DFT results

| Formula | Symmetry | Case | Theory | Remark | Result | measured |
|---|---|---|---|---|---|---|
| corundum-type In2S3 | - | O atom occupying a S lattice site (O_S), 1 in 18 | PBE | - | lattice constant a 6.607 Å; lattice constant c 17.72 Å; mean distance from the doped site to its 4 nearest neighbours 2.380 Å; change in volume per atom -2.557 % | - |
| Bi-I | - | - | PET-MAD-S 1.6 (machine-learned potential) | - | volume 36.8 Å³ per atom | volume = 35.38 Å³/atom (diffraction) |
| CuAgCeGe2 | No. 119 | - | PBEsol | - | density of states within about 0.2 eV of the Fermi level 1.462 states/eV per atom; spin polarisation near the Fermi level 77.86 %; largest spin moment on one atom 0.675 μB | - |
| MgKP | No. 67 | Ba atom occupying a K lattice site (Ba_K), under -4.5% of biaxial strain in the (110) plane (on the ordered crystal's own axes), 1 in 8 | SevenNet-l3i5+D3(BJ) (machine-learned potential) | - | substitution energy -0.72 eV | - |
| CrB-type YGe (100) | - | 8.6 Å film | PBEsol | doubtful: it includes the strain energy of another functional's geometry | surface energy 1.68 J/m² | - |
| CoRh | No. 187 | Ni atom occupying a Co lattice site (Ni_Co), under +2% of biaxial strain in the (0001) plane, 8.33% Ni | PBEsol | - | lattice constant a 2.672 Å; lattice constant c 4.088 Å; mean distance from the doped site to its 12 nearest neighbours 2.620 Å; change in volume per atom 0.043 % | - |
| Li3Cl2I (100) | No. 139 | 7.8 Å film | LAK | - | electron affinity 1.70 eV | - |
| LaAlSi | I41md | - | TPSS | - | computed gap between filled and empty levels 0.000 eV | - |